Calculated properties

Within r²SCAN, SrIn2S4 (space group Fddd) is found to have a formation energy per atom of -1.29 eV per atom.

monoclinic In2GaAl14Sb17 (space group Cm) was studied in r²SCAN+rVV10, where its formation energy per atom equals -0.23 eV per atom.

orthorhombic Co2MnGe (space group Cmcm) (NSP calculation) was studied in r²SCAN, where its formation energy per atom equals 0.29 eV per atom. In experiments on Co2MnGe (Fm-3m), the formation enthalpy is -126.4 kJ/mol, or -0.3275 eV/atom (powder, 298 K, high-temperature direct synthesis calorimetry).

Within r²SCAN+U, monoclinic K3Mo2O8 (space group C2/m) is found to have a formation energy per atom of -2.00 eV per atom.

Within r²SCAN+rVV10, CoGa2 (space group P4/mmm) is found to have a formation energy per atom of -0.21 eV per atom.

Within r²SCAN+rVV10, tetragonal LiLaC (space group P4/mmm) is found to have a formation energy per atom of 0.19 eV per atom.

Within r²SCAN, trigonal LiMgHf2HgB7 (space group P-3m1) is found to have a formation energy per atom of -0.62 eV per atom.

Within r²SCAN, Ac2TiO5 (space group P21/c) is found to have a formation energy per atom of -3.63 eV per atom.